1. rhombohedral MnCa4Se5 [#166]: r2SCAN+rVV10 E_form -2.03 eV atom⁻¹
2. trigonal OsULiO6 [#163]: r2SCAN+U computed Eg (direct) 0.95 eV
3. tetragonal Sn2Co2Th [#129]: r2SCAN net magnetization 0.00 μ_B/atom
4. hexagonal CrMgN2 [#194]: r2SCAN ρ 5.00 g/cm^3, E_hull (compound itself excluded from the hull) 34 meV atom⁻¹, energy of cohesion 4.51 eV atom⁻¹
5. cubic ScBiBa2O6 [#225]: r2SCAN computed Eg 2.38 eV
6. NdMg5As4 [P-3m1]: r2SCAN mean atomic volume 22.2 Å3/atom
7. hexagonal GdAsTe [#189]: PBE mean atomic volume 26.1 Å3/atom [measured: GdAsTe (Pnma): volume 25.32 Å³/atom (153 K, diffraction)]
8. monoclinic iodine(V) oxide [#14]: diffusion Monte Carlo on cohesion (with LDA's fixed nodes) DMC cohesive energy 2.34 eV atom⁻¹
9. BaNi(BO3)2 [R-3]: r2SCAN+U E_form -2.23 eV atom⁻¹
10. tetragonal MnScH4 [#123]: r2SCAN E_form -0.38 eV atom⁻¹
11. trigonal BeFe3TaHf [#164]: r2SCAN maximum on-site magnetic moment 2.16 μ_B, magnetisation μ0M 0.00 T, magnitude of the spin polarization at the Fermi level 0.0 %, energetic preference for ferromagnetism over the lowest-lying alternative ordering -28 meV per magnetic atom
12. EuLu3Al4 [I4/mmm]: r2SCAN G 39 GPa, Young's modulus of elasticity 96 GPa
13. triclinic NiBa9 [#1]: PBEsol mean atomic volume 53.1 Å3/atom
14. orthorhombic MnBe2O4 [#65]: r2SCAN+U E_form -2.43 eV atom⁻¹
15. rhombohedral HfGeBr6 [#148]: an optimally tuned hybrid with spin-orbit coupling computed Eg 3.44 eV
16. trigonal CrAlCu2O4 [#164]: r2SCAN+U net magnetization 0.00 μ_B/atom